{"formula": "V4Si2CN", "sg": "P-3m1", "xc": "HSE", "lowest optical phonon frequency at Γ (imaginary shown as negative) [cm⁻¹]": 143.1}
{"formula": "alpha-cristobalite SiO2", "xc": "GGA-PBEsol", "lowest optical phonon frequency at Γ (imaginary shown as negative) [cm⁻¹]": 45.43, "direction-averaged optical dielectric constant": 2.253, "n_∞ (orientational average)": 1.501, "double refraction (n_e − n_o)": -0.004, "experiment": "electronic permittivity 2.21 (in the basal plane), refractive index 1.484 (low-cristobalite, at 589 nm, 298 K, synthetic, mean index, white light, immersion), size of the birefringence 0.003 (β-cristobalite (low), at 589 nm)"}